Nb2WMo4 [Fmm2, no. 42] was studied in PBEsol, where its lowest zone-center optical phonon frequency (negative if imaginary) equals 57.12 1/cm.

NiIn3 [P42/mnm, no. 136] was studied in PBEsol, where its volume equals 21 Å³/atom.

A neutral Rh monovacancy (V_Rh) (site 1 of 3) in Sr2Rh4Sn3Sb [P-4m2, no. 115] (30-atom supercell, elemental reference states) was studied in r2SCAN, where its E_f equals 1.0 eV.

Within r2SCAN, a (10-10) surface slab of Ca2YGa6 (~13 Å thick ({11-20} of the parent hexagonal lattice), outermost Ca replaced by Cd) is found to have a workfunction of 4.6 eV.

BaAl2O4 [C2] was studied in r2SCANh, where its volume equals 15 Å³/atom. Experiment gives BaAl2O4 (P6322) a volume of 14.88 Å³/atom (diffraction).

Within r2SCAN+D3(BJ)-ATM, In3Se2S2(010) [C2/m, no. 12] (5.8 Å thick) is found to have a calculated energy band gap of 0.0 eV.

Within PBEsol, a substitutional vanadium impurity at the S site (4-fold site) in magnesium pyrosulfate (MgS2O7) [P-1, no. 2] (on 1 of 8 sublattice sites) is found to have a substitution energy E_sub of -1.0 eV.

A substitutional Hf impurity at the Y site (Hf_Y) in YSc2 [P-3m1, no. 164] (on 1 of 9 sublattice sites) was studied in BEEF-vdW (remark: doubtful: it includes the strain energy of another functional's geometry), where its substitution energy E_sub equals 0.2 eV.

NaHoS2 [R-3m, no. 166] was studied in PET-OMat-S (machine-learned potential) (remark: not the ground state), where its volume equals 23 Å³/atom. When it is measured, the volume is 22.39 Å³/atom (293 K, diffraction).

Sn substituting for Al in AlB2 [P6/mmm] (1 in 8) was studied in HSE06, where its substitution energy E_sub equals 3.8 eV.

Within r2SCAN+D3(BJ), a neutral In monovacancy (V_In) (site 1 of 7) in In7NAs6 [R3m, no. 160] (42-atom supercell, elemental reference states) (remark: doubtful: it includes the strain energy of another functional's geometry) is found to have an E_f of 3.9 eV.

Within r2SCAN, NiFe2Se4(110) [C2/m, no. 12] (9.9 Å thick) (remark: doubtful) is found to have a workfunction of 5.4 eV.

RuSbAs [P21/c, no. 14] was studied in HSE06, where its calculated direct band gap equals 1.111 eV and its mh* (harmonic average over directions) equals 0.464 m₀.

scandium monoselenide (ScSe) [P-6m2, no. 187] was studied in LDA, where its D(E) averaged from about 0.4 eV below to about 0.4 eV above EF equals 1.024 states/eV per atom.

Within r2SCAN, a substitutional Co impurity at the Cr site (Co_Cr) in Na2ScCrO4 [P2/m, no. 10] (on 1 of 4 sublattice sites) is found to have an a of 5.291 Å, a cell length b of 3.075 Å, a c of 5.652 Å, an average distance from the dopant site to its 6 nearest neighbors of 2.066 Å and a change in average atomic volume of 0.227 %.

Within PBEsol, Mg substituting for Al in Cu2InAlO4 [Imm2] (1 in 4) is found to have a total spin magnetic moment of the cell of 1 μ_B and a highest spin moment of any atom of 0.115 μ_B.